Computed values

tetragonal In2 Ni1 O4 (#139)
functional: PET-OMat-S (machine-learned potential)
remark: without LO-TO splitting
highest phonon wavenumber at q = 0 (without LO–TO splitting): 724 cm⁻¹

rhombohedral Bi3 Sb5 (#160)
functional: PBEsol
remark: without LO-TO splitting
highest phonon wavenumber at q = 0 (without LO–TO splitting): 138 cm⁻¹

rhombohedral Ba1 Hf2 O6 Sr1 (#160), cell parameters taken from BaSrTi2O6
functional: HSEsol
calculated energy gap: 5.24 eV

rhombohedral Ga1 In1 N4 Y2 (#160), cell parameters taken from Y2ScInN4
functional: PBEsol
mean NN distance: 2.331 angstrom
mean bond length between the Ga site and its 6 nearest neighbours: 2.263 angstrom

monoclinic La1 Sb1 Te3 (#11)
functional: PBE
heat of formation: -0.74 eV per atom

tetragonal C5 Hf4 V1 (#139)
functional: MACE-MPA-0 (machine-learned potential)
C44: 154.8 GPa
isotropic Poisson ratio (VRH): 0.221
longitudinal sound velocity v_l (polycrystalline): 6.677 km s⁻¹
transverse sound velocity v_t of the polycrystalline aggregate: 3.994 km s⁻¹
Debye temperature from elastic constants: 575.3 K

orthorhombic As2 Ta1 W1 (#25), -3.6% biaxial strain parallel to (100), zero out-of-plane strain
functional: r2SCAN
frequency of the lowest Γ-point optical mode (negative values denote imaginary frequencies): 76.91 cm⁻¹

Se2 Ta1 Te2 W1, nanosheet
functional: PBEsol
N(E) within ~0.2 eV of E_F: 0.387 states/eV per atom

trigonal ZrSe2 (zirconium diselenide) (#164)
functional: LDA
isotropic shear modulus μ (Hill approximation): 32.39 GPa
Young's modulus (Voigt–Reuss–Hill average): 78.86 GPa
C11: 123.3 GPa
C12: 27.43 GPa
C13: 17.67 GPa
C33: 66.93 GPa

trigonal Al1 Ga1 In1 N3 (#156)
functional: PBE
calculated E_g^dir: 1.768 eV

monoclinic Mg1 O4 Sn3 (#8)
functional: HSE06
calculated E_g^dir: 1.928 eV

rutile tungsten dioxide
functional: PBEsol
cell volume per atom: 10.8 Å³ per atom
measured: WO2 (P21/c): volume 11.09 Å³/atom (diffraction)

tetragonal Be12 Pt1 (#139)
functional: PET-OMat-S (machine-learned potential)
isotropic shear modulus μ (Hill approximation): 55.38 GPa
Young's modulus (Voigt–Reuss–Hill average): 145.7 GPa
C11: 298.5 GPa
C12: 65.58 GPa
C13: 43.37 GPa
C33: 284.0 GPa

CoAu3AgCd3 (P4mm)
functional: PET-OMat-S (machine-learned potential)
isotropic shear modulus μ (Hill approximation): 24.58 GPa
Young's modulus (Voigt–Reuss–Hill average): 67.98 GPa
C11: 118.7 GPa
C12: 80.84 GPa
C13: 88.71 GPa
C33: 118.6 GPa

rhombohedral ordered Ge0.75Si0.25 (#166), +4.5% shear, axes [11-20] and [1-100]
functional: PET-OMat-S (machine-learned potential)
strain energy per atom: 7.302 meV atom⁻¹
shearing stress (τ): 2.233 GPa

zincblende iron mononitride (#216)
functional: PBEsol
B_0: 302 GPa
measured: FeN (P63/mmc): bulk modulus 198 GPa (synchrotron powder XRD in a diamond anvil cell)

monoclinic Cs3 La1 O8 V2 (#11)
functional: r2SCAN
largest local magnetic moment (spin contribution): 0.000 Bohr magnetons

zincblende boron arsenide, under biaxial strain of -0.5% in the (001) plane
functional: GFN1-xTB (tight binding)
strain energy per atom: 0.676 meV atom⁻¹
direction-averaged in-plane stress σ_ip (positive for tension): -1.657 GPa

monoclinic Nb5 Ta1 (#10), cell parameters taken from TaW5
functional: PW91
N(E) within ~0.2 eV of E_F: 1.336 states/eV per atom

L12 MnPt3
functional: PBEsol
net spin moment: 1.04 μB per atom
measured: saturation moment per atom 1.03 μB (Cu3Au type, 77 K)

rhombohedral In1 Sb1 Se2 Te1 (#160)
functional: PET-OMAD-S+D3(BJ) (machine-learned potential)
B_0: 53 GPa

orthorhombic Si4 Ta1 Ti2 Zr1 (#47)
functional: r2SCAN
heat of formation: -0.43 eV per atom

AgTaO3 (R-3c), -0.75% uniaxial strain along [0001]
functional: PBEsol
average strain perpendicular to the loading direction: 0.276 %

trigonal Ge1 Si2 Sn1 Te8 (#143)
functional: MACE-MPA-0 (machine-learned potential)
heat of formation: 0.09 eV per atom

trigonal Cd2 Cu1 Mg1 O4 (#156)
functional: PBEsol+U
N(E) within ~0.2 eV of E_F: 0.198 states/eV per atom
degree of spin polarisation around E_F: -89.27 %
largest local magnetic moment (spin contribution): 0.661 Bohr magnetons

monoclinic ordered W0.5Mo0.5Si2 (#3), under biaxial strain of +1.5% in the (001) plane
functional: PBEsol
largest Si–ligand distance in the first coordination shell: 2.727 angstrom
out-of-plane strain normal to (001): -0.910 %

Na2PdO6 (R-3)
functional: PBE
cell length a: 6.165 angstrom
cell length c: 9.814 angstrom
density ρ: 3.831 g cm⁻³
mean NN distance: 1.707 angstrom

trigonal Al2 C4 Ti3 W3 (#156)
functional: MACE-MPA-0 (machine-learned potential)
frequency of the lowest Γ-point optical mode (negative values denote imaginary frequencies): 55.83 cm⁻¹

tetragonal Ti3 Zn5 (#123)
functional: PBE
remark: doubtful
net spin moment: 0.05 μB per atom

monoclinic ZrCl4 (zirconium(IV) chloride) (#13), uniaxially strained by -3% along [010]
functional: LDA
calculated energy gap: 3.27 eV

rhombohedral S2 Se2 Te1 Zn5 (#160)
functional: PBE
cell length a: 4.037 angstrom
cell length c: 49.59 angstrom
density ρ: 4.816 g cm⁻³
mean NN distance: 2.428 angstrom
distance from sulfur to the closest atom in its first coordination shell: 2.341 angstrom
largest S–ligand distance in the first coordination shell: 2.435 angstrom

rhombohedral In1 O3 Sc1 (#161)
functional: PBEsol
B_0: 175 GPa